Computed values

## ordered MgS0.5Te0.5 (No. 122), P = 3 GPa
DFT-PBEsol results
remark: without LO-TO splitting
top zone-centre optical mode: 371 cm⁻¹

## MgCs2Cl4 (No. 139)
EV93 results
mean electronic dielectric constant ε_∞: 2.548
zero-frequency electronic refractive index (directional average): 1.596
birefringence Δn (n_e − n_o): -0.014

## ZrNa2O3 (No. 65)
DFT (r2SCAN) results
effective mass of electrons: 0.76 m₀

## In4Ga2N3As3 (No. 25)
EV93 results
calculated band-gap energy: 0.00 eV

## AlInBAs3 (No. 31)
PET-OMAD-S (machine-learned potential) results
G_H: 39.66 GPa
Young's modulus (Voigt–Reuss–Hill average): 100.9 GPa
Poisson's ratio (Hill): 0.272
empirical-model Hv: 5.988 GPa
polycrystalline longitudinal sound velocity: 5.027 km s⁻¹
polycrystalline shear wave velocity: 2.814 km s⁻¹

## emplectite BiCuS2, uniaxially strained by -1.6% along [001]
PET-OMat-S+D3(BJ) (machine-learned potential) results
average κ_L at 300 K: 2.793 W/(m·K)
average κ_L at 300 K (isotopically pure): 2.799 W/(m·K)
lab value: unstrained BiCuS2 (Pnma): thermal conductivity = 0.5 W/(m K) (300 K)

## BiNaF4 (No. 141)
HSE12s results
V/N: 14.2 A^3/atom

## InCaBr3 (No. 63)
DFT (r2SCAN) results
enthalpy of formation: -1.81 eV per atom

## Zn4SeS2Te (No. 8), uniaxially strained by +1.2% along [100]
PET-OMat-S (machine-learned potential) results
E_strain: 0.694 meV per atom
longitudinal stress in uniaxial tension (+) or compression (−): 0.822 GPa

## AlPGeS (P3m1)
rVV10 results
effective mass of electrons: 0.47 m₀

## In2Al2GaBAs6 (No. 8)
r2SCAN+D3(BJ) results
direction-averaged hole mass m_h (harmonic mean): 0.169 m₀
GaAl4BAs6–GaIn4BAs6 mixing energy (Cm endmembers as reference): -5.391 meV per atom

## AlGa2Te3 (No. 12), uniaxially strained by -1.2% along [010]
r2SCAN+D3(BJ) results
unit cell dimension a: 17.89 Å
unit-cell parameter b: 4.042 Å
length of lattice vector c: 10.63 Å
density ρ: 4.950 g/cc
average nearest-neighbour interatomic distance: 2.552 Å
shortest bond length from Al to its first coordination sphere: 2.464 Å

## Hf2V2CN2 (Imm2)
DFT-PBEsol results
bulk modulus B_0: 237 GPa

## TiGeN2O (No. 9)
DFT-PBEsol results
V/N: 15.4 A^3/atom

## chalcopyrite CuGaSe2 (I-42d)
HISS results
V/N: 21.8 A^3/atom
lab value: volume = 21.76 Å³/atom (293 K, diffraction)

## PbAgRbF6 (No. 149)
hybrid DFT (HSE06) results
C33: 17.36 GPa
C44: 8.76 GPa
Poisson's ratio (Hill): 0.333
polycrystalline longitudinal sound velocity: 2.522 km s⁻¹
polycrystalline shear wave velocity: 1.262 km s⁻¹
Θ_D (elastic): 152.2 K

## rhombohedral GaF3
PET-OMAD-S (machine-learned potential) results
G_H: 44.09 GPa
Young's modulus (Voigt–Reuss–Hill average): 93.77 GPa
C11: 81.90 GPa
C12: -20.97 GPa
C13: 30.97 GPa
C33: 124.5 GPa

## ScNi2Ge2 (No. 139)
DFT-PBEsol results
electrical resistivity at 300 K: 25.9 uOhm cm

## V4NbTi (No. 216)
PET-OMat-S (machine-learned potential) results
minimum optical phonon frequency ω_min at the Γ point (imaginary modes negative): 162.9 cm⁻¹

## Nb2SrO6 (No. 12)
r2SCAN+D3(BJ)-ATM results
remark: doubtful
direction-averaged hole mass m_h (harmonic mean): 1.349 m₀

## Nb10MnRe (I4/mmm)
MACE-MPA-0 (machine-learned potential) results
minimum optical phonon frequency ω_min at the Γ point (imaginary modes negative): 75.08 cm⁻¹

## δ-GaSe, uniaxially strained by +2% along [11-20]
rVV10 results
V/N: 26.0 A^3/atom
lab value: unstrained GaSe (P63mc): volume = 24.41 Å³/atom (diffraction)

## InZn2Y3 (No. 123)
DFT-PBEsol results
minimum optical phonon frequency ω_min at the Γ point (imaginary modes negative): 73.83 cm⁻¹

## wolframite-type MoMgO4, P = 2 GPa
BLYP results
V/N: 11.5 A^3/atom
lab value: MoMgO4 (C2/m) at ambient pressure: volume = 13.23 Å³/atom (293 K, diffraction)

## Pt2Zr2Se7Te (No. 156)
rVV10 results
minimum optical phonon frequency ω_min at the Γ point (imaginary modes negative): 19.89 cm⁻¹

## Rb2PdOSe (Imm2)
DFT-PBEsol results
bulk modulus B_0: 35 GPa

## AgMg2BaGe (No. 107)
PET-MAD-S 1.6 (machine-learned potential) results
enthalpy of formation: -0.43 eV per atom

## BaMgOS (P63mc)
PBEsol+U results
ε_s: 9.8

## ordered Ge0.4Si0.6 (No. 160)
optPBE-vdW results
calculated lowest direct band-gap energy E_dir: 0.946 eV

## Zn4CdSe4Te (No. 160)
Stillinger-Weber (force field) results
remark: without LO-TO splitting
top zone-centre optical mode: 326 cm⁻¹

## CuLi2RbS2 (No. 139)
DFT (r2SCAN) results
effective mass of electrons: 0.60 m₀

## SeF4 (No. 4)
vdW-DF-cx results
remark: doubtful: it relaxed to a cell whose proportions differ from the given one's by over 8%
V/N: 14.0 A^3/atom